DFT results

Within DFT-r2SCAN, NbP4O12 (space group Pbcn) (remark: the magnetic order is undecided) is found to have a maximum on-site magnetic moment of 0.50 Bohr magnetons, a μ_0M_s of 0.05 T and a magnetic energy difference ΔE = E_other − EFM (lowest-energy other order) of 0.0 meV per magnetic atom.

beta-NiMn was studied in DFT-r2SCAN, where its maximum on-site magnetic moment equals 3.78 Bohr magnetons, its μ_0M_s equals 2.25 T, its magnitude of the spin polarisation P at the Fermi energy equals 40 % and its magnetic energy difference ΔE = E_other − EFM (lowest-energy other order) equals 139 meV per magnetic atom.

YC (yttrium monocarbide) (space group C2/m) was studied in r²SCAN+rVV10 (remark: the magnetic order is undecided), where its maximum on-site magnetic moment equals 0.06 Bohr magnetons, its μ_0M_s equals 0.07 T and its magnitude of the spin polarisation P at the Fermi energy equals 8 %.

VPbTl2O4 (space group P2_1/m) was studied in r²SCAN+U (remark: the magnetic order is undecided), where its maximum on-site magnetic moment equals 0.74 Bohr magnetons, its μ_0M_s equals 0.07 T and its magnetic energy difference ΔE = E_other − EFM (lowest-energy other order) equals 0.0 meV per magnetic atom.

V3AlO6F2 (space group Cm) was studied in r²SCAN+U (remark: the magnetic order is undecided), where its maximum on-site magnetic moment equals 1.18 Bohr magnetons, its μ_0M_s equals 0.34 T, its magnitude of the spin polarisation P at the Fermi energy equals 100 % and its magnetic energy difference ΔE = E_other − EFM (lowest-energy other order) equals 0.0 meV per magnetic atom.

Within DFT-r2SCAN, CuMgVO4(OH) (space group P212121) is found to have a maximum on-site magnetic moment of 0.67 Bohr magnetons, a μ_0M_s of 0.00 T and a magnetic energy difference ΔE = E_other − EFM (lowest-energy other order) of -1 meV per magnetic atom.

Ga3Co2Mn (space group P4/mmm) was studied in DFT-r2SCAN, where its maximum on-site magnetic moment equals 3.33 Bohr magnetons, its μ_0M_s equals 0.00 T, its magnitude of the spin polarisation P at the Fermi energy equals 0.00 % and its magnetic energy difference ΔE = E_other − EFM (lowest-energy other order) equals -9 meV per magnetic atom.

Within r²SCAN+rVV10, Cr2PtSe6 (space group P-31m) is found to have a maximum on-site magnetic moment of 2.72 Bohr magnetons, a μ_0M_s of 0.31 T, a magnitude of the spin polarisation P at the Fermi energy of 32 % and a magnetic energy difference ΔE = E_other − EFM (lowest-energy other order) of 7 meV per magnetic atom.

As measured, MnTiO3 (R3c) has an ordered moment of 3.9 μB (for Mn, at 2 K, by neutron diffraction). MnTiO3 (space group R3c) was studied in r²SCAN+U, where its maximum on-site magnetic moment equals 4.17 Bohr magnetons, its μ_0M_s equals 0.00 T and its magnetic energy difference ΔE = E_other − EFM (lowest-energy other order) equals -21 meV per magnetic atom.

Within r²SCAN+U, Cu2AgNaO4 (space group P2/m) is found to have a maximum on-site magnetic moment of 0.52 Bohr magnetons, a μ_0M_s of 0.14 T, a magnitude of the spin polarisation P at the Fermi energy of 9 % and a magnetic energy difference ΔE = E_other − EFM (lowest-energy other order) of 8 meV per magnetic atom.

Within r²SCAN+U, MoTl3NF5 (space group P1) (remark: the magnetic order is undecided) is found to have a maximum on-site magnetic moment of 0.49 Bohr magnetons, a μ_0M_s of 0.06 T and a magnetic energy difference ΔE = E_other − EFM (lowest-energy other order) of 0.0 meV per magnetic atom.

RuFeSi2 (space group P2_1) was studied in DFT-r2SCAN, where its maximum on-site magnetic moment equals 2.03 Bohr magnetons, its μ_0M_s equals 0.00 T and its magnetic energy difference ΔE = E_other − EFM (lowest-energy other order) equals -7 meV per magnetic atom.

Within r²SCAN+U, V3Ir2CrO12 (space group Cmm2) (remark: the magnetic order is undecided) is found to have a maximum on-site magnetic moment of 2.26 Bohr magnetons, a μ_0M_s of 0.00 T, a magnitude of the spin polarisation P at the Fermi energy of 0.00 % and a magnetic energy difference ΔE = E_other − EFM (lowest-energy other order) of -4 meV per magnetic atom.

Within DFT-r2SCAN, Fe5O8 (space group R-3m) is found to have a maximum on-site magnetic moment of 3.56 Bohr magnetons, a μ_0M_s of 0.33 T, a magnitude of the spin polarisation P at the Fermi energy of 100 % and a magnetic energy difference ΔE = E_other − EFM (lowest-energy other order) of -405 meV per magnetic atom.

Ni11GaGe4Si2O24 (space group P-3m1) was studied in DFT-r2SCAN (remark: the magnetic order is undecided), where its maximum on-site magnetic moment equals 1.64 Bohr magnetons, its μ_0M_s equals 0.60 T, its magnitude of the spin polarisation P at the Fermi energy equals 94 % and its magnetic energy difference ΔE = E_other − EFM (lowest-energy other order) equals 0.0 meV per magnetic atom.

Cu2ZnTi2Ta2O12 (space group Pnn2) was studied in r²SCAN+U, where its maximum on-site magnetic moment equals 0.69 Bohr magnetons, its μ_0M_s equals 0.00 T and its magnetic energy difference ΔE = E_other − EFM (lowest-energy other order) equals -4 meV per magnetic atom.

Fe5Co6Al (space group Immm) was studied in DFT-r2SCAN, where its maximum on-site magnetic moment equals 3.10 Bohr magnetons, its μ_0M_s equals 2.11 T, its magnitude of the spin polarisation P at the Fermi energy equals 48 % and its magnetic energy difference ΔE = E_other − EFM (lowest-energy other order) equals 194 meV per magnetic atom.

Rh2GaFeO6 (space group Pc) was studied in r²SCAN+U, where its maximum on-site magnetic moment equals 3.88 Bohr magnetons, its μ_0M_s equals 0.00 T and its magnetic energy difference ΔE = E_other − EFM (lowest-energy other order) equals -88 meV per magnetic atom.

CaCoH3 (space group Pm-3m) was studied in DFT-r2SCAN, where its maximum on-site magnetic moment equals 1.42 Bohr magnetons, its μ_0M_s equals 0.00 T and its magnetic energy difference ΔE = E_other − EFM (lowest-energy other order) equals -325 meV per magnetic atom.

In experiments on BaFe2O4 (gamma, stuffed tridymite, orthorhombic Cmc2_1, Cmc21), the ordered moment is 3.74 μB (for Fe, 300 K, neutron powder diffraction). Within r²SCAN+U, BaFe2O4 (barium monoferrite) (space group P2_1/c) is found to have a maximum on-site magnetic moment of 3.68 Bohr magnetons, a μ_0M_s of 0.00 T and a magnetic energy difference ΔE = E_other − EFM (lowest-energy other order) of -291 meV per magnetic atom.

Within DFT-r2SCAN, Sn2Ga4Hg2Mn (space group P2/m) is found to have a maximum on-site magnetic moment of 3.31 Bohr magnetons, a μ_0M_s of 0.00 T, a magnitude of the spin polarisation P at the Fermi energy of 0.00 % and a magnetic energy difference ΔE = E_other − EFM (lowest-energy other order) of -24.4 meV per magnetic atom.

Within DFT-r2SCAN, Gd2Mo3O12 (gadolinium molybdate) (space group C2/c) (remark: the magnetic order is undecided) is found to have a maximum on-site magnetic moment of 6.88 Bohr magnetons, a μ_0M_s of 0.70 T and a magnetic energy difference ΔE = E_other − EFM (lowest-energy other order) of 0.0 meV per magnetic atom.

GeMoO4 (space group Cmmm) was studied in DFT-r2SCAN, where its maximum on-site magnetic moment equals 0.51 Bohr magnetons, its μ_0M_s equals 0.00 T and its magnetic energy difference ΔE = E_other − EFM (lowest-energy other order) equals -217 meV per magnetic atom.

Measurements on Ni3Mn (Pm-3m) find an ordered moment of 3.18 μB (powder, for Mn, ordered, W = 0.905, neutron diffraction) and a saturation magnetisation of 1 T (L1_2). Within DFT-r2SCAN, Cu3Au-type Ni3Mn is found to have a maximum on-site magnetic moment of 3.54 Bohr magnetons, a μ_0M_s of 1.45 T and a magnitude of the spin polarisation P at the Fermi energy of 30 %.